First-principles data

orthorhombic zinc metasilicate (Imm2, no. 44) (under biaxial strain of -2% in the (010) plane) was studied in rigid-ion Morse (force field), where its volume per atom equals 8.9 Å^3/atom. As measured, unstrained ZnSiO3 (C2/c) has a volume of 11.05 Å³/atom (diffraction).
Within PET-OMat-S (machine-learned potential), trigonal TaNbCN (P3m1, no. 156) is found to have a volume per atom of 11.3 Å^3/atom.
zinc-blende carborundum was studied in GFN1-xTB (tight binding), where its volume per atom equals 11.3 Å^3/atom. Measurements on SiC (F-43m) find a volume of 10.35 Å³/atom (diffraction).
Ti3CoB8 (P6/mmm) was studied in DFT (PBE), where its volume per atom equals 8.2 Å^3/atom.
Within DFT (LDA), geikielite (MgTiO3) (R-3) is found to have a volume per atom of 9.9 Å^3/atom. Experimentally, it has a volume of 10.25 Å³/atom (diffraction).
hexagonal aluminium monosulfide (P6₃mc, no. 186) was studied in PET-OMat-S+D3(BJ) (machine-learned potential), where its volume per atom equals 21.3 Å^3/atom.
Within DFT (PBEsol), rhombohedral Sc₂Ni₂SnTe (R3m, no. 160) (at p = 6 GPa) is found to have a volume per atom of 17.6 Å^3/atom.
hexagonal B₂NSb (P-6m2, no. 187) was studied in rev-vdW-DF2, where its volume per atom equals 18.0 Å^3/atom.
orthorhombic ordered Mg₀.₅Cd₀.₅F₂ (Cmmm, no. 65) (under biaxial strain of +1.5% in the (010) plane) was studied in DFT (PBEsol), where its volume per atom equals 13.4 Å^3/atom.
CaC2-I (I4/mmm) was studied in DFT (PBE), where its volume per atom equals 16.2 Å^3/atom. As measured, CaC2 (P-1) has a volume of 16.32 Å³/atom (diffraction).
monoclinic MnCoAs₂O₇ (C2, no. 5) was studied in PBE+U, where its volume per atom equals 12.8 Å^3/atom.
MoCrB4 (P6/mmm) was studied in DFT (PBE), where its volume per atom equals 8.3 Å^3/atom.
Within PET-OMat-S (machine-learned potential), rhombohedral LiF₂H (R-3m, no. 166) (under biaxial strain of +2% in the (0001) plane) is found to have a volume per atom of 9.1 Å^3/atom.
Within DFT (PBEsol), Ti4AlSi3 (I4/mmm) is found to have a volume per atom of 14.3 Å^3/atom.
A15 Nb₃Ga was studied in BLYP, where its volume per atom equals 18.2 Å^3/atom. In the lab, Nb3Ga (Pm-3n) shows a volume of 17.21 Å³/atom (diffraction).
ScMn4Ni5Sn5 (R3m) was studied in DFT (PBE), where its volume per atom equals 17.5 Å^3/atom.